First-principles data

thallium tungstate (P-3m1) | G0W0 with spin-orbit coupling | computed VBM–CBM gap 4.8 eV
BaSrO2 (R-3m) | HSE06 hybrid DFT | computed VBM–CBM gap 4.2 eV
K4S3Cl2 (Pnma) | r2SCAN+rVV10 | computed VBM–CBM gap 1.8 eV
hafnium disulfide (I41/amd) | HSE06 hybrid DFT | computed VBM–CBM gap 1.4 eV [expt.: HfS2 (P-3m1): band gap 1.9 eV]
AuSnSe (P213) | r2SCAN meta-GGA | computed VBM–CBM gap 0.0 eV
cesium auride (Pm-3m) | DD-RSH-CAM with spin-orbit coupling | computed VBM–CBM gap 1.1 eV [expt.: optical gap 2.6 eV (CsCl type, 298 K)]
CsTa(PO4)2 (P21/m) | r2SCAN meta-GGA | computed VBM–CBM gap 3.5 eV
HZO (P21212) | HSE06 hybrid DFT | computed VBM–CBM gap 6.1 eV
PbI2 (P-3m1) | DD-RSH-CAM with spin-orbit coupling | computed VBM–CBM gap 2.6 eV [expt.: PbI2 (hexagonal, P-3m1): band gap 2.32 eV (298 K)]
NbNi2Si2 (I4/mmm) | r2SCAN meta-GGA | computed VBM–CBM gap 0.0 eV
K2AgSb (P63/mmc) | HSE06 hybrid DFT | computed VBM–CBM gap 0.5 eV
Ag2CO3 (P21/m) | HSE06+D3 | computed VBM–CBM gap 2.0 eV [expt.: optical gap 2.36 eV (from a Tauc plot for an indirect gap, at an unstated temperature, by diffuse reflectance, on a powder)]